DFT results

We ran LDA on Cr5Co (Cmmm, orthorhombic) and found that its mean atomic volume is 10.7 A^3/atom.

We ran rev-vdW-DF2 on HfSn2S2Se4 (Cm) (+2.4% uniaxial strain along [010]) and found that its mean atomic volume is 25.3 A^3/atom.

When Ir5Ni (Pm, monoclinic) (at 4 GPa) is calculated with PBEsol, the mean atomic volume is 13.5 A^3/atom.

As measured, C8H6N2O2S4 (P-1) at ambient pressure has a volume of 12.81 Å³/atom (298 K, diffraction). When C8H6N2O2S4 (P-1, triclinic) (at 1.5 GPa) is calculated with rVV10, the mean atomic volume is 11.3 A^3/atom.

When BaNi2Ga (P63/mmc, hexagonal) is calculated with PET-OMat-S (machine-learned potential), the mean atomic volume is 21.3 A^3/atom.

When YGaS3 (Pnma, orthorhombic) is calculated with MACE-MPA-0+D3(BJ) (machine-learned potential), the mean atomic volume is 19.5 A^3/atom.

We ran MACE-MPA-0 (machine-learned potential) on MnFe8Pd2Ni (Pmm2) and found that its mean atomic volume is 12.4 A^3/atom.

When Pb7SnSe8 (Fm-3m, cubic) (+1% biaxial strain in the (001) plane) is calculated with r2SCAN-L, the mean atomic volume is 30.0 A^3/atom.

Experimentally, unstrained C4H6N6O3 (C2/c) has a volume of 9.76 Å³/atom (100 K, diffraction). We ran r2SCAN+D3(BJ) on C4H6N6O3 (C2/c, monoclinic) (+2.4% biaxial strain in the (001) plane) and found that its mean atomic volume is 9.6 A^3/atom.

We ran r2SCAN+D3(BJ) on Ge2S3H2 (R-3) (-0.75% biaxial strain in the (0001) plane) and found that its mean atomic volume is 20.2 A^3/atom.

When In2WO6 (I-42m) is calculated with LDA, the mean atomic volume is 12.4 A^3/atom.

We ran r²SCAN on Mn2Pd4InPb (R-3m) and found that its mean atomic volume is 16.7 A^3/atom.

We ran r²SCAN on Cd3Zn3S2Se4 (Cm, monoclinic) and found that its mean atomic volume is 24.6 A^3/atom.

When BaCaMnO4 (I4mm, tetragonal) (+1.5% uniaxial strain along [001]) is calculated with MACE-MPA-0 (machine-learned potential), the mean atomic volume is 14.2 A^3/atom.

We ran PBEsol on MgZrCu (P4/nmm, tetragonal) and found that its mean atomic volume is 18.3 A^3/atom.

As measured, unstrained BiVO4 (I41/amd) has a volume of 14.63 Å³/atom (diffraction). When zircon-type BiVO4 (+1.5% uniaxial strain along [001]) is calculated with LDA, the mean atomic volume is 14.0 A^3/atom.